Calculated properties

Task: estimate the HSE06 result for barium hexafluoropalladate (Fm-3m, no. 225) (remark: without LO-TO splitting).
Answer: ω_max(Γ) 618 cm^-1

Task: estimate the LDA result for ZnCu2Sc3 (P4/mmm, no. 123) (remark: without LO-TO splitting).
Answer: ω_max(Γ) 242 cm^-1

Task: estimate the PET-OMat-S (machine-learned potential) result for Pb2AgYS4 (P2/m, no. 10) (remark: without LO-TO splitting).
Answer: ω_max(Γ) 269 cm^-1

Q: What does r2SCAN+rVV10 give for Zn2MnI6 (P-31m) (remark: without LO-TO splitting)?
A: The ω_max(Γ) is 172 cm^-1.

Task: estimate the HSE06 result for SnAuSb (P3m1, no. 156) (remark: without LO-TO splitting).
Answer: ω_max(Γ) 133 cm^-1

Task: estimate the PET-OMat-S (machine-learned potential) result for InMgCa (P4/nmm, no. 129) (under 2 GPa) (remark: without LO-TO splitting).
Answer: ω_max(Γ) 242 cm^-1

Q: What does CHGNet 0.3.0+D3(BJ) (machine-learned potential) give for Zn2Cd3Se3STe (Cm, no. 8) (remark: without LO-TO splitting)?
A: The ω_max(Γ) is 242 cm^-1.

Q: What does HSE06+D3(BJ) give for NS2O (P-1, no. 2) (under 6 GPa) (remark: without LO-TO splitting)?
A: The ω_max(Γ) is 1248 cm^-1.

Q: What does PET-OMat-S (machine-learned potential) give for RhIr2Ru3Mo2 (Amm2, no. 38) (remark: without LO-TO splitting)?
A: The ω_max(Γ) is 234 cm^-1.

Task: estimate the PBEsol result for BeZn3Se4 (Pm) (remark: without LO-TO splitting).
Answer: ω_max(Γ) 479 cm^-1

Task: estimate the r2SCAN result for Al3W8B (P422, no. 89) (remark: without LO-TO splitting).
Answer: ω_max(Γ) 578 cm^-1

Q: What does MACE-MPA-0 (machine-learned potential) give for InNi4Sb (C2/m, no. 12) (using the Ni4AgSb cell parameters) (remark: without LO-TO splitting)?
A: The ω_max(Γ) is 256 cm^-1.

Q: What does r2SCAN give for Sr6S5Se (C2/m, no. 12) (biaxial ε_∥ = +0.75%, (001) plane) (remark: without LO-TO splitting)?
A: The ω_max(Γ) is 237 cm^-1.

Q: What does r2SCAN give for aluminum diboride (P6/mmm, no. 191) (under uniaxial strain of -1.2% in the [11-20] direction) (remark: without LO-TO splitting)?
A: The ω_max(Γ) is 1035 cm^-1.
Experimentally, unstrained AlB2 (hexagonal AlB2-type, P6/mmm) has a highest zone-centre phonon of 980 cm⁻¹ (Raman scattering).

Q: What does PBEsol give for AlCuRhTi (F-43m, no. 216) (remark: without LO-TO splitting)?
A: The ω_max(Γ) is 300 cm^-1.

Task: estimate the PBEsol result for AuTi2C (R-3m, no. 166) (remark: without LO-TO splitting).
Answer: ω_max(Γ) 640 cm^-1

Task: estimate the MACE-MPA-0 (machine-learned potential) result for SnAu2Ba2 (Immm, no. 71) (biaxial ε_∥ = +3%, (100) plane) (remark: without LO-TO splitting).
Answer: ω_max(Γ) 79 cm^-1

Q: What does PBEsol give for Cs2SiS3 (C2/m, no. 12) (under uniaxial strain of -0.75% in the [010] direction) (remark: without LO-TO splitting)?
A: The ω_max(Γ) is 574 cm^-1.

Q: What does PET-OMat-S (machine-learned potential) give for chromium diarsenide (C2/m, no. 12) (under uniaxial strain of +1.5% in the [001] direction) (remark: without LO-TO splitting)?
A: The ω_max(Γ) is 332 cm^-1.

Q: What does PBEsol give for CaNbO3 (R3c) (remark: without LO-TO splitting)?
A: The ω_max(Γ) is 715 cm^-1.

Task: estimate the HSEsol result for Gd6TeO12 (R-3, no. 148) (remark: without LO-TO splitting).
Answer: ω_max(Γ) 721 cm^-1

Task: estimate the LDA result for Rb2InBiI6 (R3) (at 1 GPa) (remark: without LO-TO splitting).
Answer: ω_max(Γ) 122 cm^-1

Q: What does PBEsol give for Al2In3P2Sb3 (R3m, no. 160) (under uniaxial strain of +3% in the [1-100] direction) (remark: without LO-TO splitting)?
A: The ω_max(Γ) is 402 cm^-1.

Q: What does PET-OMAD-S (machine-learned potential) give for AlNaS2 (P-4m2, no. 115) (remark: without LO-TO splitting)?
A: The ω_max(Γ) is 484 cm^-1.

Task: estimate the rVV10 result for CaGe3S4 (Pm, no. 6) (biaxial ε_∥ = +2.4%, (010) plane) (remark: without LO-TO splitting).
Answer: ω_max(Γ) 257 cm^-1

Task: estimate the r2SCAN result for K3CsFr2Cl6 (C2/m, no. 12) (remark: without LO-TO splitting).
Answer: ω_max(Γ) 145 cm^-1

Task: estimate the rigid-ion Morse (force field) result for Sr2Mg3O5 (Immm) (+0.8% uniaxial strain along [001]) (remark: without LO-TO splitting).
Answer: ω_max(Γ) 625 cm^-1

Task: estimate the HSE06 result for Ga2PtRh3 (P2/m, no. 10) (remark: without LO-TO splitting).
Answer: ω_max(Γ) 248 cm^-1

Task: estimate the PET-OMat-S (machine-learned potential) result for Zr2VC3 (P4/mmm) (remark: without LO-TO splitting).
Answer: ω_max(Γ) 738 cm^-1

Task: estimate the PBEsol result for Cs2GeP2 (Ibam) (-1.2% biaxial strain in the (100) plane) (remark: without LO-TO splitting).
Answer: ω_max(Γ) 359 cm^-1

Task: estimate the MACE-MPA-0 (machine-learned potential) result for Na2RbTeH (P4/mmm, no. 123) (remark: without LO-TO splitting).
Answer: ω_max(Γ) 987 cm^-1

Q: What does r2SCAN give for Y2LuFeO (P4/mmm) (at 15 GPa) (remark: without LO-TO splitting)?
A: The ω_max(Γ) is 531 cm^-1.